DFT results

According to PET-OMAD-S (machine-learned potential), ZnIn2Te4 (space group I-4) (-0.5% biaxial strain in the (001) plane) has a volume of 32.5 Å³/atom.
According to DFT-r2SCAN, Ba2AlTaO6 (space group P4/mmm) (+2% biaxial strain in the (001) plane, other dimensions held) (remark: doubtful) has a direction-averaged hole mass m_h (harmonic mean) of 1.422 m_0.
According to r2SCAN+D3(BJ), I-AuBr (space group I41/amd) has a calculated E_g (direct) of 2.136 eV.
According to HSEsol, InAlP2 (space group P-4m2) has a calculated energy gap of 2.20 eV. When Al0.5In0.5P (alloy, F-43m) is measured, the smallest direct gap is 2.69 eV (film, 5 K).
At the PET-OMat-S (machine-learned potential) level, TiO2 (space group P42/nmc) shows a volume of 10.2 Å³/atom. Experimentally, TiO2 (P42/mnm) has a volume of 10.40 Å³/atom (diffraction).
According to PBE+U, EuRu2Ga10 (space group Cmcm) has an E_form of -0.31 eV/atom.
At the DFT-PBE level, InAlSb2 (space group R3m) (-3% uniaxial strain along [0001], other dimensions held) shows a calculated energy gap of 0.46 eV.
According to DFT-PBE, Ag has a near-Fermi-level density of states (DOS, window half-width ≈ 0.2 eV) of 0.262 states/eV per atom, an average band velocity magnitude at E_F of 14.22 10⁵ m/s, a polycrystalline shear modulus in the Voigt-Reuss-Hill approximation of 28.92 GPa, a Young's modulus (Voigt–Reuss–Hill average) of 78.62 GPa, an elastic stiffness constant C11 of 113.8 GPa and an elastic stiffness constant C12 of 82.69 GPa. Measurements on it find a shear modulus of 29 GPa (fcc), a Young's modulus of 82.7 GPa (isotropic), a C11 of 119 GPa (single crystal) and a C12 of 93 GPa (single crystal, 300 K).
According to r2SCAN0, MgSeO4 (space group Cmcm) (on the lattice of MgCrO4) has a calculated energy gap of 6.17 eV.
At the revTPSS level, TiCo (space group R-3m) (remark: doubtful: it includes the strain energy of another functional's geometry) shows an energy relative to the P-6m2 phase of -65.84 meV/atom.
According to DFT-PBEsol, AlSb has a volume of 29.1 Å³/atom. When AlSb (F-43m) is measured, the volume is 28.86 Å³/atom (diffraction).
At the PBE+D3(BJ) level, PbHg5S6 (space group Pm) shows an E_form of -0.37 eV/atom.